Q: What does optB88-vdW give for ordered Ta0.5Nb0.5 [Cmme] (remark: doubtful: it includes the strain energy of another functional's geometry)?
A: The ΔH_f is 0.00 eV per atom.

Q: What does LDA give for SnGe [R-3m] (remark: doubtful: it includes the strain energy of another functional's geometry)?
A: The ΔH_f is 0.03 eV per atom.

Task: estimate the MACE-MPA-0 (machine-learned potential) result for ordered Sn0.375Si0.125Ge0.5 [P-43m].
Answer: ΔH_f 0.06 eV per atom

Q: What does r2SCAN+rVV10 give for Hf6Co3NiSi6 [Cm]?
A: The ΔH_f is -0.86 eV per atom.

Q: What does PBEsol give for Al2InGaSe4 [I222]?
A: The ΔH_f is -0.45 eV per atom.

Q: What does r2SCAN+D3(BJ) give for TiVTe4 [P2/m]?
A: The ΔH_f is -0.63 eV per atom.

Task: estimate the PW91 result for Sc2GaAlS6 [R3] (remark: doubtful: it includes the strain energy of another functional's geometry).
Answer: ΔH_f -1.40 eV per atom

Task: estimate the PBE+D3 result for MgCdZn2O4 [Amm2].
Answer: ΔH_f -1.62 eV per atom

Experimentally, SrSi2 (I41/amd) has a formation enthalpy of -120.9 kJ/mol (298 K, Knudsen effusion mass spectrometry and weight loss).
Q: What does revTPSS give for SrSi2 (strontium disilicide) [P4132]?
A: The ΔH_f is -0.44 eV per atom.

When MoTe2 (P21/m) is measured, the formation enthalpy is -84 kJ/mol (powder, 298.15 K, quoted from O'Hare and Hope).
Q: What does SevenNet-0 (machine-learned potential) give for MoTe2 (molybdenum ditelluride) [P21/m] (remark: doubtful: it includes the strain energy of another functional's geometry)?
A: The ΔH_f is -0.34 eV per atom.

Task: estimate the PBE+D3(BJ) result for Zr2Sn3S5Se5 [P3m1].
Answer: ΔH_f -0.89 eV per atom

Q: What does WC give for ordered Ge0.5Si0.5O2 [Cmmm] (remark: doubtful: it includes the strain energy of another functional's geometry)?
A: The ΔH_f is -2.20 eV per atom.

In experiments on LiTaO3 (R3c), the formation enthalpy is -1416 kJ/mol (rhombohedral, powder, 298 K, oxide melt solution calorimetry with thermochemical cycle).
Q: What does PBE give for ferroelectric lithium tantalate (remark: doubtful: it includes the strain energy of another functional's geometry)?
A: The ΔH_f is -2.80 eV per atom.

Task: estimate the r2SCAN+D3(BJ) result for Sc4AlInN6 [C2] (remark: doubtful: it includes the strain energy of another functional's geometry).
Answer: ΔH_f -1.68 eV per atom

Task: estimate the PBE result for SiGe3As4O2 [P1] (remark: doubtful: it includes the strain energy of another functional's geometry).
Answer: ΔH_f -0.43 eV per atom

Q: What does MACE-MPA-0 (machine-learned potential) give for Cs2Y2Hg2Se3S3 [Cm]?
A: The ΔH_f is -1.27 eV per atom.

Task: estimate the PBEsol result for In5PAs4 [Cm].
Answer: ΔH_f -0.19 eV per atom

Measurements on Cu2TlTe2 (I4/mmm) find a formation enthalpy of -92.1 kJ/mol (at 298 K, by electromotive force measurements).
Task: estimate the r²SCAN result for Cu2TlTe2 [I4/mmm].
Answer: ΔH_f -0.19 eV per atom

Task: estimate the r²SCAN result for HfSc3N4 [Pm-3m].
Answer: ΔH_f -2.19 eV per atom

Task: estimate the RPBE result for Ti2N2ClBr [Pmm2] (remark: doubtful: it includes the strain energy of another functional's geometry).
Answer: ΔH_f -1.34 eV per atom

Task: estimate the PBEsol result for YScTa2Ga4As4 [C222].
Answer: ΔH_f -0.45 eV per atom

Task: estimate the PBE+D3 result for pyrite-type copper disulfide (remark: doubtful: it includes the strain energy of another functional's geometry).
Answer: ΔH_f -0.27 eV per atom

Task: estimate the PBEsol result for Ti2AlC MAX phase [P63/mmc].
Answer: ΔH_f -0.76 eV per atom

Task: estimate the PBE result for K2Pd3Te4 [Fddd].
Answer: ΔH_f -0.63 eV per atom